Computed values

When Ga2AlP3 (space group P3m1) is calculated with GW (G0W0@PBEsol), the computed band gap E_g is 2.11 eV.
When InBNP (space group P3m1) (under 8 GPa) is calculated with DFT-PBE, the computed band gap E_g is 0.00 eV.
As measured, ZnGeAs2 (I-42d) has a band gap of 1.15 eV. We ran HSE06@PBE on chalcopyrite ZnGeAs2 and found that its computed band gap E_g is 0.91 eV.
Experiment gives unstrained Ga2O3 (α, corundum, R-3c) a band gap of 5.1 eV. When α-Ga2O3 (space group R-3c) (+1.5% uniaxial strain along [1-100], other dimensions held) is calculated with HSE06@PBE, the computed band gap E_g is 4.20 eV.
As measured, Rb2CdSe2O6 (R-3m) has a band gap of 4.75 eV (powder, UV-vis diffuse reflectance). We ran DFT-PBE on Rb2CdSe2O6 (space group R-3m) and found that its computed band gap E_g is 3.50 eV.
We ran PBE+D3(BJ) on Fe2SeTe (space group P4/nmm) (+1% uniaxial strain along [110]) and found that its computed band gap E_g is 0.00 eV.
When W2Mo2S7Se (space group P3m1) is calculated with HSE06@PBE, the computed band gap E_g is 1.15 eV.
Measurements on unstrained Ga0.5In0.5As (alloy, F-43m) find a band gap of 0.81 eV. When CuPt-ordered InGaAs2 (space group R3m) (+3% biaxial strain in the (0001) plane) is calculated with DFT-PBEsol (remark: doubtful: the gap is so narrow that the bands may be crossed or inverted), the computed band gap E_g is 0.12 eV.
In the lab, ZnTe (cubic, F-43m) shows a band gap of 2.25 eV (300 K). We ran GW (G0W0@PBE) on ZnTe (space group P6222) and found that its computed band gap E_g is 0.85 eV.
When In2Al3As5 (space group C2) (-2% biaxial strain in the (001) plane) is calculated with HSE06@PBE, the computed band gap E_g is 1.56 eV.
We ran HSE06@PBE on Al3P2As (space group P3m1) and found that its computed band gap E_g is 2.07 eV.
When Cs2Ge2Br3I3 (space group Pmmm) is calculated with hybrid DFT (HSE06), the computed band gap E_g is 1.10 eV.
When Ba3TaHf2O9 (space group P4/mmm) is calculated with DFT (LDA), the computed band gap E_g is 0.00 eV.
When Pb2AlNbO6 (space group Pmm2) is calculated with WC, the computed band gap E_g is 1.57 eV.
When InGa2N3 (space group C222) is calculated with HSE06@PBE, the computed band gap E_g is 1.81 eV.
We ran DFT (r2SCAN) on CaPbTi2O6 (space group P4/mmm) (under 8 GPa) and found that its computed band gap E_g is 1.82 eV.
When vaterite CaCO3 (Ama2 model) (under 10 GPa) is calculated with DFT-PBEsol, the computed band gap E_g is 4.22 eV.
We ran DFT (r2SCAN) on WMoO5 (space group Amm2) ((001) plane strained biaxially by +2.4%) and found that its computed band gap E_g is 0.00 eV.
We ran DFT (LDA) on MoSTe (space group P-3m1) ((0001) plane strained biaxially by +0.8%) and found that its computed band gap E_g is 0.00 eV.
Experiment gives SiC (8-layer polytype, P63mc) a band gap of 2.8 eV (optical). When 10H-SiC (space group P3m1) is calculated with hybrid DFT (HSE06), the computed band gap E_g is 2.99 eV.
We ran DFT-PBEsol on a freestanding sheet of Sb2Te3 (uniaxially strained by +1.6% along a shortest lattice vector, transverse dimensions unchanged) and found that its computed band gap E_g is 0.57 eV.
We ran DFT-PBE on Ni6PbSb (space group P4/mmm) and found that its computed band gap E_g is 0.00 eV.
When SnPtSe4 (space group P-3m1) ((0001) plane strained biaxially by -1%) is calculated with DFT (LDA), the computed band gap E_g is 0.00 eV.
When V2Se5 (space group I4/mmm) (under 3 GPa) is calculated with DFT (r2SCAN), the computed band gap E_g is 0.00 eV.